Formula; Space group; Case; Functional; Remark; Result; experiment
Co3In2Te2; R-3m; spins alternating (0001) planes; GGA-PBEsol; -; "density of states within about 0.4 eV of the Fermi level 0.972 states/eV per atom; largest spin moment on one atom 0.424 μB; energy relative to the ferromagnetic start 3.52 meV per Co atom"; -
Ta2MoCo9; R3m; -0.8% biaxial strain in the (0001) plane; LDA; -; "density of states within about 0.4 eV of the Fermi level 0.953 states/eV per atom; energy relative to the unstrained cell 2.805 meV/atom; mean in-plane stress, positive in tension -5.299 GPa"; -
Al11Ni2TaTi2; P4mm; +3% biaxial strain in the (100) plane, other dimensions held; GGA-PBEsol; -; density of states within about 0.4 eV of the Fermi level 0.429 states/eV per atom; -
MgPdTe4; P21/c; -; GGA-PBEsol; -; density of states within about 0.4 eV of the Fermi level 0.460 states/eV per atom; -
C14 Laves phase Fe2Ti; -; -; RPBE; doubtful; "density of states within about 0.4 eV of the Fermi level 1.093 states/eV per atom; spin polarisation near the Fermi level -7.81 %; largest spin moment on one atom 1.591 μB"; ordered moment = 1.4 μB (for Fe, the largest, on the 6h site, at 4 K)
Ni2Co5Fe7; Cmmm; -; GGA-PBE; -; "density of states within about 0.4 eV of the Fermi level 0.949 states/eV per atom; spin polarisation near the Fermi level -67.58 %; largest spin moment on one atom 2.809 μB"; -
TaVSn2S6TeSe; P3m1; +1.6% biaxial strain in the (0001) plane; vdW-DF-cx; -; "density of states within about 0.4 eV of the Fermi level 0.417 states/eV per atom; spin polarisation near the Fermi level 39.54 %; largest spin moment on one atom 1.379 μB"; -
W2Nb2As3P5; Cm; -; r²SCAN; doubtful: the average over energy may be far from the value at the Fermi level itself, and can even change the other way; density of states within about 0.4 eV of the Fermi level 0.276 states/eV per atom; -
V2TiWSe8; C2/m; -; GGA-PBE; -; "density of states within about 0.4 eV of the Fermi level 0.612 states/eV per atom; spin polarisation near the Fermi level 38.41 %; largest spin moment on one atom 1.462 μB"; -
NbSSe; P3m1; -; r²SCAN; doubtful; density of states within about 0.4 eV of the Fermi level 0.671 states/eV per atom; -
Ru2Nb3Ta3C4; P-3m1; -; GGA-PBE; -; density of states within about 0.4 eV of the Fermi level 0.554 states/eV per atom; -
Pb4Mn4PAs3; Pmm2; on the lattice of Na4Mn4PAs3; GGA-PBE; -; "density of states within about 0.4 eV of the Fermi level 0.795 states/eV per atom; spin polarisation near the Fermi level -1.03 %; largest spin moment on one atom 2.535 μB"; -
ZnNi3O4; Pm-3n; -; GGA-PBE; -; density of states within about 0.4 eV of the Fermi level 0.352 states/eV per atom; -
ReVS2Te2; Pm; on the lattice of MoReS2Te2; GGA-PBE; -; density of states within about 0.4 eV of the Fermi level 0.555 states/eV per atom; -
Co3Pd; Imm2; spins ferromagnetic; GGA-PBEsol; -; "density of states within about 0.4 eV of the Fermi level 1.003 states/eV per atom; spin polarisation near the Fermi level -70.33 %; largest spin moment on one atom 1.882 μB"; -
Ge2InSb3Se8; C222; -; GGA-PBEsol; -; density of states within about 0.4 eV of the Fermi level 0.279 states/eV per atom; -